First-principles data

Compound	Space group	Case	Theory	Remark	Result	experimental value
FeRuGa	Cm	-	HSE06	not the ground state; doubtful: it includes the strain energy of another functional's geometry	energy relative to the Amm2 ordering -39.28 meV/atom	-
Cu₂SnTe₃	Imm2	biaxially strained by +1.5% in the (010) plane	r2SCAN	-	atomic volume 29.3 Å³/atom	-
V₂CrMn₃	R3̄m	-	r2SCAN	-	atomic volume 11.7 Å³/atom	-
Pb₇SnS₆Se₂	C2/m	-	PET-OMAD-S (machine-learned potential)	-	atomic volume 26.1 Å³/atom	-
ZnAl4As4S	R3m	-2.4% biaxial strain in the (0001) plane	TASK	-	orientationally averaged effective hole mass (harmonic average) 0.393 m0	-
C₂HCl₅	Pnma	pressure: 1.5 GPa	PBE0-1/3+SOC	-	theoretical electronic band gap 7.53 eV	-
CrCoAl	I4mm	-	WC	-	mean density of states in a window of roughly ±0.2 eV centred on EF 0.985 states/eV per atom; mean Fermi velocity ⟨vF⟩ 1.591 10⁵ m/s	-
scheelite hafnium germanate	-	-	PET-OMAD-S (machine-learned potential)	-	atomic volume 10.2 Å³/atom	volume 10.34 Å³/atom (diffraction)